When Au₅Ir [C2/m, no. 12] is calculated with N12, the enthalpy of formation is 0.19 eV atom⁻¹.
When uranium nitride chloride [P4/nmm, no. 129] is calculated with DFT-PBEsol, the enthalpy of formation is -1.63 eV atom⁻¹.
When CoNiSi₂V₂ [P4̄m2, no. 115] (+0.5% biaxial strain in the (001) plane) is calculated with DFT-PBEsol, the cell volume per atom is 13.2 Å^3/atom.
We ran HISS on CaRuCuSi2 [C2] and found that its calculated band gap is 0.00 eV.
We ran rev-vdW-DF2 on Cr3MnSe8 [R-3m] (-3% biaxial strain in the (0001) plane) and found that its cell parameter a is 6.715 angstrom, its unit-cell edge length c is 18.44 angstrom, its mass per unit volume is 5.830 g cm⁻³, its nearest-neighbor distance averaged over all atoms is 2.457 angstrom, its shortest Se–neighbor distance in the first coordination shell is 2.453 angstrom and its first-shell Se bond distance (max.) is 2.467 angstrom.
We ran DFT-r2SCAN on a free-standing 2D crystal of O₆OsRe (+0.8% biaxial strain in its plane) and found that its electronic density of states near the Fermi level (within about 0.2 eV) is 0.276 states/eV per atom, its spin polarisation near the Fermi level is 28.13 %, its largest atomic spin magnetic moment is 0.680 Bohr magnetons and its average in-plane stress σ2D (+ tensile, − compressive) is 2.777 N/m.
When CoCu₆ [R3̄, no. 148] is calculated with DFT-r2SCAN, the C13 is 98.63 GPa, the C33 is 286.8 GPa, the C44 is 53.36 GPa, the largest atomic spin magnetic moment is 1.889 Bohr magnetons, the Poisson's ratio from the Hill-averaged bulk and shear moduli is 0.329 and the polycrystalline longitudinal elastic wave velocity vl is 5.143 km/s.
We ran PET-MAD-S 1.6 (machine-learned potential) on Cu₄Ga₂N [I4₁/amd, no. 141] (remark: doubtful: it relaxed to a cell whose proportions differ from the given one's by over 8%; without LO-TO splitting) and found that its ω_max(Γ) is 611 cm⁻¹.
We ran SevenNet-l3i5+D3(BJ) (machine-learned potential) on C₂N₂S₃ [Pnma, no. 62] (remark: doubtful: it relaxed to a cell whose proportions differ from the given one's by over 8%) and found that its arithmetic mean of the Voigt and Reuss shear moduli is 5.23 GPa, its E_VRH is 13.28 GPa and its Poisson's ratio from the Hill-averaged bulk and shear moduli is 0.269.
When LaZn2GaAl [Imm2] (+0.5% biaxial strain in the (001) plane) is calculated with DFT-PBEsol, the electronic density of states near the Fermi level (within about 0.2 eV) is 0.295 states/eV per atom, the total energy per atom referenced to zero strain is 0.242 meV atom⁻¹ and the average in-plane stress (σxx + σyy)/2 (tensile > 0) is 0.545 GPa.
When rock-salt tantalum(IV) carbide [Fm3̄m, no. 225] (+1.6% uniaxial strain along [110]) is calculated with DFT-HSE06, the electronic density of states near the Fermi level (within about 0.2 eV) is 0.253 states/eV per atom, the mean Fermi velocity ⟨vF⟩ is 11.80 10⁵ m/s, the total energy per atom referenced to zero strain is 4.533 meV atom⁻¹ and the uniaxial stress σ (positive in tension) is 8.256 GPa.
We ran rVV10 on C₆F₁₅P [R3̄, no. 148] and found that its cell volume per atom is 12.4 Å^3/atom. When it is measured, the volume is 12.85 Å³/atom (100 K, diffraction).
When Co₃Cu₂Ni [P4mm, no. 99] is calculated with EAM (force field), the lowest zone-center optical phonon frequency (negative if imaginary) is 94.48 cm⁻¹.
When Cr₂NbO₈Ti [C222, no. 21] (at 6 GPa) is calculated with MS2, the calculated band gap is 0.00 eV.
When AlB₂Ga₂P₅ [R3m, no. 160] (-2% uniaxial strain along [0001]) is calculated with DFT-HSE06, the calculated direct band gap is 1.566 eV.
When HNaTe [P4/nmm, no. 129] is calculated with SevenNet-l3i5+D3(BJ) (machine-learned potential), the cell volume per atom is 23.3 Å^3/atom.